DFT results

Within optB88-vdW, monoclinic Cs<sub>2</sub>CO<sub>3</sub> in P2<sub>1</sub>/c is found to have a volume per atom of 20.7 Å^3/atom. Experimentally, it has a volume of 21.21 Å³/atom (diffraction). Within AM05, tetragonal zircon BiVO<sub>4</sub> in I4<sub>1</sub>/amd is found to have an effective isotropic shear modulus μ of 37.7 GPa, a polycrystalline Young's modulus E of 102 GPa, a ν (polycrystalline) of 0.352, a C<sub>11</sub> of 185 GPa, a C<sub>12</sub> of 42.3 GPa and a C<sub>13</sub> of 85.7 GPa. B2 GdRh was studied in PBE0, where its ΔE<sub>f</sub> equals -0.92 eV per atom. In the lab, it shows a formation enthalpy of -144.8 kJ/mol (powder, direct synthesis calorimetry). ErPt2 in Fd-3m was studied in r2SCAN+D4, where its volume per atom equals 18.1 Å^3/atom. As measured, it has a volume of 18.11 Å³/atom (diffraction). monoclinic SnGeS<sub>3</sub> in P2<sub>1</sub>/c was studied in AM05, where its lattice parameter a equals 7.962 angstrom, its b-axis lattice constant equals 10.470 angstrom, its unit-cell parameter c equals 6.822 angstrom and its lattice parameter β equals 104.90 deg. When it is measured, b = 10.22, c = 6.873 Å (on the paper's own axes). Within PBE+D3, orthorhombic Ni<sub>3</sub>V<sub>2</sub>O<sub>8</sub> in Cmce (remark: D3 may have made this false) is found to have a compression modulus of 142 GPa. When Ni3V2O8 (Cmce) is measured, the bulk modulus is 139 GPa (orthorhombic kagome staircase, 300 K, high-pressure synchrotron powder XRD). rock-salt PbTe in Fm-3m was studied in B3LYP, where its computed band-gap energy equals 1.75 eV. In the lab, it shows a band gap of 0.3 eV (298 K). RbCoF3 in Pm-3m was studied in rev-vdW-DF2, where its volume per atom equals 14.0 Å^3/atom. Within B3LYP, Fe2Ge3 in P-4c2 is found to have a computed smallest valence-to-conduction band separation at the same k-point of 0.33 eV. Within BEEF-vdW, monoclinic Tl<sub>3</sub>CuNb<sub>2</sub>Se<sub>12</sub> in P2<sub>1</sub>/c is found to have a volume per atom of 29.7 Å^3/atom. Measurements on it find a volume of 26.09 Å³/atom (175 K, diffraction). cubic ScF<sub>3</sub> was studied in revPBE+D3, where its high-frequency dielectric constant ε<sub>∞</sub> equals 2.22. Within rVV10, cubic IrSn<sub>2</sub> in Fm-3m is found to have a lattice parameter a of 6.506 angstrom. Experimentally, IrSn2 (Fm-3m) has a = 6.34 Å (cF12).